Pb2HgO2Cl2 in C2/m, No. 12; HSE06 hybrid DFT; theoretical energy band gap: 3.60 eV
KTl2AlF6 in Fm-3m; an optimally tuned hybrid with spin-orbit coupling; theoretical energy band gap: 8.01 eV
ScNbO4 in P2_1/c, No. 14; HSE06 hybrid DFT; theoretical energy band gap: 3.49 eV; vs lab value: ScNbO4 (P2/c): optical gap = 4.8 eV (from a fit with excitons, not a Tauc plot, at room temperature, by diffuse reflectance, on a powder)
ThP2O7 in P2_1/m, No. 11; DD-r2SCANH with spin-orbit coupling; theoretical energy band gap: 9.61 eV